Calculated properties

[revPBE] BN (P-6m2), free-standing 2D crystal, thickness of 2 layers: computed smallest direct gap = 4.562 eV [measured: BN (hexagonal (h-BN), P63/mmc): smallest direct gap 6.45 eV (film, doped, 300 K, photocurrent excitation spectroscopy)]
[DFT-PBE] SnS2 (Pa-3), (110) surface, 4.5 Å film: computed smallest direct gap = 1.754 eV [measured: bulk SnS2 (CdI2 type, P-3m1): smallest direct gap 2.88 eV (single crystal, forbidden direct transitions, optical absorption)]
[DFT-r2SCAN] ordered Zr0.75Ti0.25Se2 (Pmm2): computed smallest direct gap = 0.856 eV
[DFT-PBEsol] zinc-blende Si0.5Ge0.5, (110) surface, 7.8 Å thick hydrogen-passivated film: computed smallest direct gap = 1.144 eV
[PBE0@PBE] SnSiO4 (Cmmm): computed smallest direct gap = 5.151 eV
[DFT-PBE] ordered Ge0.5Si0.5O2 (Cmmm), (100) surface, 9.2 Å slab: computed smallest direct gap = 2.367 eV
[DFT-r2SCAN] Ba2SnPbO6, slab cut parallel to the (100) plane, slab thickness of about 9 Å: computed smallest direct gap = 1.017 eV
[DFT-HSE06] LaCuOSe (P4/nmm), (100) surface, 4.0 Å film: computed smallest direct gap = 2.078 eV [measured: bulk LaCuOSe (ZrCuSiAs type, P4/nmm): band gap 2.8 eV]
[DFT-HSE06] CsAlBr4 (Pnma): computed smallest direct gap = 5.461 eV
[DFT-PBEsol] open-framework Si (Si24) (Cmcm), (001) surface, 12.7 Å thick hydrogen-passivated film: computed smallest direct gap = 0.510 eV [measured: bulk Si (Cmcm): smallest direct gap 1.39 eV (powder, optical absorption edge)]
[DFT-r2SCAN] RbTiPBr2 (P-6m2), (11-20) surface, 8.4 Å slab: computed smallest direct gap = 0.297 eV
[optB88-vdW] BaLaGaO4 (I4mm): computed smallest direct gap = 3.266 eV
[DFT-HSE06] ZrSnS4 (P2/m): computed smallest direct gap = 1.296 eV
[rev-vdW-DF2] BiSbTe3 (C2/m), free-standing 2D crystal, 1-layer slab: computed smallest direct gap = 1.060 eV
[HSE06@PBE] rock-salt MgS (Fm-3m), (110) surface, 5.5 Å slab: computed smallest direct gap = 1.774 eV
[optB88-vdW] Pt3Se4S2 (R3), sheet, 2 layers: computed smallest direct gap = 0.708 eV